Simulation summary

Calculations on Mo3B2S9 [P-62m] with r2SCAN+rVV10 yield a calculated band gap of 0.95 eV.

With GW (G₀W₀@r2SCAN), we obtain for scheelite-type lead(II) tungstate (start: r²SCAN) a calculated band gap of 5.09 eV. As measured, PbWO4 (I41/a) has a band gap of 3.9 eV (scheelite).

Calculations on Sc(SO4)Br [P4/nmm] with HSE06 yield a calculated band gap of 5.24 eV.

With HSE06, we obtain for RbBaCl3 [R-3] a calculated band gap of 6.49 eV.

With HSEsol, we obtain for aluminium selenide (Al2Se3) [P31] a calculated band gap of 2.74 eV. Experiment gives Al2Se3 (defect wurtzite, P63mc) a band gap of 3.1 eV (300 K).

Calculations on CuBeAlSe3 [C222] (no spin) with HSE06 yield a calculated band gap of 2.58 eV.

Calculations on NaCuHfSe3 [Cmcm] with HSE06 yield a calculated band gap of 1.04 eV. In experiments on NaCuHfSe3 (P21/m), the band gap is 1.3 eV (powder, diffuse reflectance).

Calculations on Ca2NiMnO6 [R3] with r2SCAN+U yield a calculated band gap of 1.83 eV.

Calculations on RuTa2S4 [Pnnm] with r2SCAN yield a calculated band gap of 0.00 eV.

With HSE06, we obtain for CoS3 [Pnnm] a calculated band gap of 1.14 eV.

Calculations on NaLuO2 [C2/c] with HSE06 yield a calculated band gap of 5.60 eV.

Calculations on AgCd [P213] (no spin) with r2SCAN yield a calculated band gap of 0.00 eV. Experiment gives AgCd (Pm-3m) a band gap of 0 eV (metallic, no gap).